Simulation summary

Within PBE, MnGa4 intermetallic in Im-3m, cubic is found to have a unit-cell parameter a of 5.616 Å, a density ρ of 6.260 g cm⁻³, an average distance from each atom to its closest neighbor of 2.432 Å, a shortest Ga nearest-neighbour distance of 2.432 Å and a maximum distance from Ga to its first-shell neighbors of 2.432 Å. Measurements on it find a = 5.596 Å (cubic PtHg4 type, 300 K, powder X-ray diffraction). ordered Ge1.5Si1.5N4 in P-6, hexagonal (-2% biaxial strain in the (0001) plane) was studied in PBEsol, where its unit-cell parameter a equals 7.677 Å, its c equals 3.022 Å, its density ρ equals 4.459 g cm⁻³, its average distance from each atom to its closest neighbor equals 1.748 Å, its shortest Ge nearest-neighbour distance equals 1.808 Å and its lattice strain perpendicular to the (0001) planes equals 0.935 %. Within PBE, TiCuAl4 intermetallic in Amm2, orthorhombic (+0.5% biaxial strain in the (001) plane) is found to have a unit-cell parameter a of 3.885 Å, a lattice parameter b of 3.962 Å, a c of 11.93 Å, a density ρ of 3.967 g cm⁻³, an average distance from each atom to its closest neighbor of 2.732 Å and a shortest Ti nearest-neighbour distance of 2.777 Å. Within PBE, Cr4PtC2P in Ibam is found to have a unit-cell parameter a of 5.271 Å, a lattice parameter b of 5.304 Å and a c of 12.02 Å. Within r2SCAN, HgCd5S3Te3 in P3m1, trigonal (-1% biaxial strain in the (11-20) plane) is found to have a unit-cell parameter a of 4.383 Å, a c of 21.43 Å, a density ρ of 5.724 g cm⁻³, an average distance from each atom to its closest neighbor of 2.615 Å, a shortest S nearest-neighbour distance of 2.533 Å and a maximum distance from S to its first-shell neighbors of 2.647 Å. SrY2Ta2O9 (strontium yttrium tantalum oxide) in I4/mmm, tetragonal (at 4 GPa) was studied in r2SCAN, where its unit-cell parameter a equals 3.893 Å, its c equals 24.14 Å, its density ρ equals 7.003 g cm⁻³, its average distance from each atom to its closest neighbor equals 2.069 Å and its Y-site bond length averaged over the 4 nearest neighbours equals 2.211 Å. Within PBE+D3(BJ), B2NP in P-6m2, hexagonal is found to have a unit-cell parameter a of 2.911 Å, a c of 6.605 Å, a density ρ of 2.281 g cm⁻³ and an average distance from each atom to its closest neighbor of 1.681 Å. Na2Cr2Al2O7 (sodium chromium aluminum oxide) in Cc, monoclinic was studied in PBE+U, where its unit-cell parameter a equals 5.549 Å, its lattice parameter b equals 9.248 Å, its c equals 14.01 Å and its conventional unit cell angle β equals 90.70 °. Within r2SCAN, huntite-type Fe3LaB4O12 (remark: not the ground state) is found to have a unit-cell parameter a of 9.649 Å, a c of 7.636 Å, a density ρ of 4.383 g cm⁻³, an average distance from each atom to its closest neighbor of 1.516 Å, a shortest B nearest-neighbour distance of 1.370 Å and a maximum distance from B to its first-shell neighbors of 1.385 Å. Experiment gives it a = 9.592, c = 7.597 Å (diffraction). Within PBE, GeSe2 in I-42d is found to have a unit-cell parameter a of 6.071 Å, a c of 9.647 Å, a density ρ of 4.308 g cm⁻³ and an average distance from each atom to its closest neighbor of 2.401 Å. Experiment gives it a = 5.731, c = 9.691 Å (powder X-ray diffraction). Experiment gives GeSe2 (amorphous) a density of 4.16 g/cm³ (293 K). Within PBE, Ta3V3Mn4Ge6 (tantalum vanadium manganese germanide) in P-62m, hexagonal is found to have a unit-cell parameter a of 7.320 Å and a c of 4.987 Å. Nb2CN in Cmmm was studied in PBEsol, where its unit-cell parameter a equals 4.403 Å, its lattice parameter b equals 13.26 Å, its c equals 4.407 Å, its density ρ equals 8.201 g cm⁻³, its average distance from each atom to its closest neighbor equals 2.176 Å and its shortest Nb nearest-neighbour distance equals 2.137 Å. WMoN2 in P-3m1 (-1% biaxial strain in the (0001) plane) was studied in PBEsol, where its unit-cell parameter a equals 2.803 Å, its c equals 5.733 Å, its density ρ equals 13.10 g cm⁻³, its average distance from each atom to its closest neighbor equals 2.160 Å, its shortest Mo nearest-neighbour distance equals 2.165 Å and its maximum distance from Mo to its first-shell neighbors equals 2.165 Å. Within PBEsol, a free-standing 2D crystal of ordered W0.5Mo0.5S2 (+2% uniaxial strain along a shortest lattice vector) is found to have a unit-cell parameter a of 3.207 Å, a lattice parameter b of 5.421 Å, an average distance from each atom to its closest neighbor of 2.389 Å, a thickness between the outermost atoms of 3.109 Å, a shortest Mo nearest-neighbour distance of 2.392 Å and a maximum distance from Mo to its first-shell neighbors of 2.404 Å. CoCu intermetallic in Cmmm, orthorhombic was studied in PBEsol, where its unit-cell parameter a equals 5.008 Å, its lattice parameter b equals 10.02 Å, its c equals 3.459 Å, its density ρ equals 9.370 g cm⁻³ and its average distance from each atom to its closest neighbor equals 2.466 Å. Ca4MnFe8O17 (calcium manganese iron oxide) in C2, monoclinic was studied in PBE+U, where its unit-cell parameter a equals 10.57 Å, its lattice parameter b equals 6.074 Å, its c equals 11.49 Å and its conventional unit cell angle β equals 98.50 °.